{"compound": "MgAu2SiS4", "space_group": "Pmn21", "method": "DFT (PBE)", "frequency of the lowest Γ-point optical mode (negative values denote imaginary frequencies) [1/cm]": 23.26}
{"compound": "GeHf5N8", "space_group": "I-4, #82", "method": "PET-OMat-S (machine-learned potential)", "frequency of the lowest Γ-point optical mode (negative values denote imaginary frequencies) [1/cm]": 69.96}
{"compound": "Sr2HfPbO6", "space_group": "P4/mmm", "method": "MACE-MPA-0+D3(BJ) (machine-learned potential)", "frequency of the lowest Γ-point optical mode (negative values denote imaginary frequencies) [1/cm]": -87.34}
{"compound": "ordered Si0.5Ge0.25Sn0.25", "space_group": "P-4m2, #115", "system": "-3% [001] uniaxial strain", "method": "MACE-MPA-0 (machine-learned potential)", "frequency of the lowest Γ-point optical mode (negative values denote imaginary frequencies) [1/cm]": 87.36}
{"compound": "HfNbC2", "space_group": "P4/mmm, #123", "method": "DFT (PBE)", "frequency of the lowest Γ-point optical mode (negative values denote imaginary frequencies) [1/cm]": 187.5}
{"compound": "TaNbRu5Co", "space_group": "Pmm2, #25", "method": "PET-OMat-S (machine-learned potential)", "frequency of the lowest Γ-point optical mode (negative values denote imaginary frequencies) [1/cm]": 104.0}
{"compound": "InSc5N6", "space_group": "P-6m2, #187", "method": "MACE-MPA-0 (machine-learned potential)", "frequency of the lowest Γ-point optical mode (negative values denote imaginary frequencies) [1/cm]": 104.0}
{"compound": "CdHgSSe", "space_group": "P3m1, #156", "method": "MACE-MPA-0 (machine-learned potential)", "frequency of the lowest Γ-point optical mode (negative values denote imaginary frequencies) [1/cm]": 30.72}
{"compound": "ordered Cd0.75Zn0.25S", "space_group": "P-43m, #215", "system": "under biaxial strain of +0.5% in the (001) plane", "method": "Stillinger-Weber (force field)", "frequency of the lowest Γ-point optical mode (negative values denote imaginary frequencies) [1/cm]": 129.7}
{"compound": "ordered Mg0.5Zn0.5O", "space_group": "R-3m, #166", "system": "under biaxial strain of -1% in the (0001) plane", "method": "DFT (PBE)", "frequency of the lowest Γ-point optical mode (negative values denote imaginary frequencies) [1/cm]": 156.2, "mean electronic dielectric constant ε_∞": 4.029, "directionally averaged long-wavelength refractive index": 2.007, "birefringence n_∥ − n_⊥ relative to the optic axis": -0.007}
{"compound": "cubic titanium disulfide", "method": "DFT (PBEsol)", "frequency of the lowest Γ-point optical mode (negative values denote imaginary frequencies) [1/cm]": 70.51}
{"compound": "ScPb2NbO6", "space_group": "Pmm2, #25", "method": "DFT (LDA)", "frequency of the lowest Γ-point optical mode (negative values denote imaginary frequencies) [1/cm]": -89.00}
{"compound": "Nb3Al5", "space_group": "Pmmm, #47", "method": "PET-OMAD-S (machine-learned potential)", "frequency of the lowest Γ-point optical mode (negative values denote imaginary frequencies) [1/cm]": 141.2}
{"compound": "1T-hafnium disulfide", "space_group": "P-3m1, #164", "system": "under biaxial strain of +2.4% in the (0001) plane", "method": "PBE+D3(BJ)", "frequency of the lowest Γ-point optical mode (negative values denote imaginary frequencies) [1/cm]": 145.2, "mean electronic dielectric constant ε_∞": 8.445, "directionally averaged long-wavelength refractive index": 2.906, "experiment": "unstrained HfS2 (P-3m1): electronic permittivity 6.2 (in the basal plane), refractive index 2.49"}
{"compound": "InGa3SbAs3", "space_group": "Pmm2, #25", "method": "PET-OMAD-S+D3(BJ) (machine-learned potential)", "frequency of the lowest Γ-point optical mode (negative values denote imaginary frequencies) [1/cm]": 38.74}
{"compound": "BaTi2SnO6", "space_group": "P4/mmm, #123", "system": "in the unit cell of PbTi2SnO6", "method": "MACE-MPA-0 (machine-learned potential)", "frequency of the lowest Γ-point optical mode (negative values denote imaginary frequencies) [1/cm]": -163.2}
{"compound": "GaP", "space_group": "P63mc", "system": "on the lattice of InP", "method": "GFN1-xTB (tight binding)", "frequency of the lowest Γ-point optical mode (negative values denote imaginary frequencies) [1/cm]": 76.39}
{"compound": "lead sulfide", "space_group": "P6_3mc, #186", "method": "rev-vdW-DF2", "frequency of the lowest Γ-point optical mode (negative values denote imaginary frequencies) [1/cm]": 33.57}
{"compound": "Ga4AlSb5", "space_group": "I-4", "method": "MACE-MPA-0 (machine-learned potential)", "frequency of the lowest Γ-point optical mode (negative values denote imaginary frequencies) [1/cm]": 68.95}
{"compound": "ZnGa2GeO6", "space_group": "P-6m2, #187", "method": "MACE-MPA-0 (machine-learned potential)", "frequency of the lowest Γ-point optical mode (negative values denote imaginary frequencies) [1/cm]": 65.92}
{"compound": "MoGeO4", "space_group": "I-4m2", "system": "at 6 GPa", "method": "AM05", "frequency of the lowest Γ-point optical mode (negative values denote imaginary frequencies) [1/cm]": 160.6}
{"compound": "SnZrO3", "space_group": "R3m, #160", "system": "under biaxial strain of -0.5% in the (0001) plane", "method": "PBE+D3(BJ)-ATM", "frequency of the lowest Γ-point optical mode (negative values denote imaginary frequencies) [1/cm]": 136.6, "mean electronic dielectric constant ε_∞": 5.833, "directionally averaged long-wavelength refractive index": 2.415, "birefringence n_∥ − n_⊥ relative to the optic axis": -0.108}
{"compound": "SiGe7", "space_group": "Amm2", "system": "+2% uniaxial strain along [010]", "method": "DFT (PBE)", "frequency of the lowest Γ-point optical mode (negative values denote imaginary frequencies) [1/cm]": 60.57}
{"compound": "rutile SnO2", "space_group": "P42/mnm", "system": "+3% biaxial strain in the (001) plane", "method": "DFT (LDA)", "frequency of the lowest Γ-point optical mode (negative values denote imaginary frequencies) [1/cm]": 130.0}